CuPt-ordered GaP$_{0.5}$As$_{0.5}$ by GGA-PBE → V/N 22.7 Å^3/atom
copper metavanadate (CuV$_2$O$_6$) (space group C2/m) by BLYP → V/N 13.4 Å^3/atom
ordered Cr$_2$CoP$_{2.75}$As$_{0.25}$ (space group Pm) by GGA-PBE → V/N 12.2 Å^3/atom
MnCdTe$_2$ (space group P-3m1) by GGA-PBEsol (remark: not the ground state) → V/N 25.0 Å^3/atom
ZnCd$_2$Se$_3$ (space group P3m1), -0.75% biaxial strain in the (11-20) plane by PET-OMAD-S (machine-learned potential) → V/N 26.0 Å^3/atom
MoSi7C8 (space group R3m), -0.5% uniaxial strain along [0001] by MACE-MPA-0 (machine-learned potential) → V/N 10.8 Å^3/atom
Al$_3$Pt$_2$ (space group P-3m1) by EAM (force field) → V/N 16.4 Å^3/atom
PbSnGe$_2$P$_2$As$_2$ (space group Cm) by GGA-PBE → V/N 23.0 Å^3/atom
rhodium metal (Rh), at 6 GPa by GGA-PBEsol → V/N 13.2 Å^3/atom; vs measured: Rh (Fm-3m) at ambient pressure: volume = 13.75 Å³/atom (diffraction)
PbCdSSe (space group R3m), +2% biaxial strain in the (10-10) plane by PET-OMAD-S (machine-learned potential) → V/N 24.3 Å^3/atom
Nb2CN (space group Pm), -3% biaxial strain in the (100) plane by r²SCAN → V/N 10.7 Å^3/atom
ordered Cd$_{0.75}$Hg$_{0.25}$Te (space group Pm), -1.5% uniaxial strain along [010] by optB88-vdW → V/N 36.9 Å^3/atom
SbGaP2 (space group P3m1) by PET-MAD-S 1.6 (machine-learned potential) (remark: doubtful: it relaxed to a cell whose proportions differ from the given one's by over 8%) → V/N 25.8 Å^3/atom
Ga$_3$In$_4$P$_5$As$_2$ (space group R3m) by GFN1-xTB (tight binding) → V/N 24.6 Å^3/atom
CaPbSn2O6 (space group P4/mmm) by SevenNet-0+D3(BJ) (machine-learned potential) → V/N 13.5 Å^3/atom
ordered Sc$_{0.4}$In$_{0.2}$Al$_{0.4}$N (space group C2/m), +1% biaxial strain in the (010) plane by GGA-PBEsol → V/N 10.5 Å^3/atom
PbCsBr$_2$Cl (space group P4/mmm), -2% biaxial strain in the (110) plane by AM05 → V/N 38.6 Å^3/atom
MnFe2Al (space group I4/mmm), +1.5% biaxial strain in the (100) plane by GGA-PBEsol → V/N 11.2 Å^3/atom
PtSn4 (space group Ccce), +1.5% uniaxial strain along [001] by GGA-PBEsol → V/N 23.6 Å^3/atom; vs measured: unstrained PtSn4 (Ccce): volume = 23.39 Å³/atom (diffraction)
PtZrS$_2$Se$_2$ (space group P2/m) by PBE+D3(BJ) → V/N 20.6 Å^3/atom
ordered TlGaS$_{0.25}$Se$_{1.75}$ (space group Pm), +1% biaxial strain in the (001) plane by rev-vdW-DF2 → V/N 27.8 Å^3/atom
TaGe (space group F-43m) by MACE-MPA-0 (machine-learned potential) → V/N 24.2 Å^3/atom
ordered Mg$_{0.25}$Zn$_{0.75}$O (space group Pmm2), +1.5% biaxial strain in the (001) plane by BLYP+D3 → V/N 12.5 Å^3/atom
NiPdPt$_2$Si$_4$ (space group Pm) by GGA-PBEsol → V/N 14.1 Å^3/atom